First-principles data

[DFT-HSE06] KGaTe2 (I-42d): calculated band gap = 2.2 eV
[r²SCAN+D3(BJ)-ATM] bridgmanite (MgSiO3) (Pnma): calculated band gap = 7.0 eV; vs observed: MgSiO3 (enstatite, Pbca): band gap = 8.8 eV (300 K, normal-incidence specular reflectance)
[PBE0] MgInGaTe2S2 (P1): calculated band gap = 2.9 eV
[HISS] Sc3In3Sn2GeAl3 (P-1): calculated band gap = 0.0 eV
[SCAN] NiAs-type AlAs, +1% axial strain in the [0001] direction: calculated band gap = 0.0 eV; vs observed: unstrained AlAs (zinc blende, F-43m): band gap = 2.2 eV (300 K)
[revTPSS] LiY2AuO2Te2 (P-4m2), on the lattice of LiLa2AuO2Te2: calculated band gap = 1.0 eV
[optB88-vdW] rocksalt InSe, +0.75% isotropic strain within the (001) plane: calculated band gap = 0.0 eV; vs observed: unstrained InSe (phase not stated): band gap = 1.2 eV
[HISS+SOC] CdAl2SeTe3 (P1), lattice fixed to that of ZnAl2SeTe3: calculated band gap = 2.7 eV
[r²SCAN+SOC] LuCu2In (Fm-3m), lattice fixed to that of LuAu2In: calculated band gap = 0.0 eV
[DD-r²SCANH] WMoTeS2Se (Pm): calculated band gap = 1.3 eV
[optB88-vdW] Hf2ZrC (C2/m): calculated band gap = 0.0 eV
[PBE0] Ga2Al2P3Sb (P3m1): calculated band gap = 1.1 eV
[DFT-r2SCAN] BaIn2O4 (Fd-3m), at 1.5 GPa: calculated band gap = 2.2 eV; vs observed: BaIn2O4 (monoclinic, P21/c) at ambient pressure: band gap = 2.8 eV (powder, diffuse reflectance)
[M08-SO] MgMnC2O6 (R-3), -1% isotropic strain within the (10-10) plane: calculated band gap = 9.2 eV
[DFT-HSE06] In3YSb2Se6 (Cm): calculated band gap = 1.4 eV
[DFT-r2SCAN] MoRu2Ni (P-6m2), at 1.5 GPa: calculated band gap = 0.0 eV